Computed values

When unstrained WO3 (P4/ncc) is measured, the volume is 13.74 Å³/atom (diffraction). With PET-OMAD-S (machine-learned potential), we obtain for tetragonal WO3 (P4/ncc) (+1.5% uniaxial strain along [110]) an average volume per atom of 13.9 Å³ per atom. As measured, GeO2 (P42/mnm) has a highest zone-centre phonon of 873 cm⁻¹ (rutile-type, 300 K, micro-Raman spectroscopy). With HSE, we obtain for rutile germanium dioxide (remark: without LO-TO splitting) an ω_max(Γ) of 866 1/cm. Calculations on triclinic ordered GaSe₀.₅S₀.₅ (P1, #1) with r2SCAN+D3(BJ) yield a mean nearest-neighbour (NN) distance of selenium for a coordination number of 3 of 2.449 Å. With SevenNet-l3i5 (machine-learned potential), we obtain for hexagonal AlZn₄Pt₂Si (P6̄m2, #187) a formation energy from the elements of -0.48 eV atom⁻¹. With MACE-MPA-0+D3(BJ) (machine-learned potential), we obtain for gray selenium ((112̄0) biaxial strain, ε_∥ = +1.6%, ε_⊥ = 0) a total energy per atom referenced to zero strain of 2.516 meV/atom and a half-trace of the in-plane stress tensor (compression negative) of 0.849 GPa. With GGA-PBEsol, we obtain for HP3-silicon disulfide a bulk modulus K of 27 GPa. With r²SCAN, we obtain for BaAl2Te4 (I422) (remark: without LO-TO splitting) an ω_max(Γ) of 353 1/cm. Calculations on rhombohedral GaLiNiCa (R3m, #160) (same cell size and shape as SrNiLiGa) with GGA-PBEsol yield a lowest zone-centre optic mode frequency (negative when imaginary) of 113.6 1/cm. With r²SCAN, we obtain for tetragonal Ti₄C₅ (I4/m, #87) (same cell size and shape as Ti₄O₅) a lowest zone-centre optic mode frequency (negative when imaginary) of 230.6 1/cm. With LDA, we obtain for InAl3P3Sb (Pmm2) (+3% biaxial strain in the (001) plane) a lowest zone-centre optic mode frequency (negative when imaginary) of 64.46 1/cm. With MGGAC, we obtain for GeSiO4 (Cmmm) (at 8 GPa) a calculated minimum direct band gap of 4.966 eV. With rVV10, we obtain for trigonal Sn₂Ti₃S₅Se₅ (P3m1, #156) (at a pressure of 8 GPa) a lowest zone-centre optic mode frequency (negative when imaginary) of 24.82 1/cm. With Stillinger-Weber (force field), we obtain for rhombohedral Hg₇S₅Te₂ (R3m, #160) an average volume per atom of 27.2 Å³ per atom. Calculations on orthorhombic FeVNb (Imma, #74) (under biaxial strain of -1.2% in the (010) plane) with MS0 yield a calculated band gap E_g of 0.00 eV. Calculations on orthorhombic AlInPAs (Pmm2, #25) (+1.5% uniaxial deformation along [001]) with r²SCAN yield a lowest zone-centre optic mode frequency (negative when imaginary) of 50.26 1/cm. With HSE, we obtain for rhombohedral Al₃B₂P₃As₂ (R3m, #160) (under biaxial strain of +0.75% in the (0001) plane) (remark: without LO-TO splitting) an ω_max(Γ) of 758 1/cm.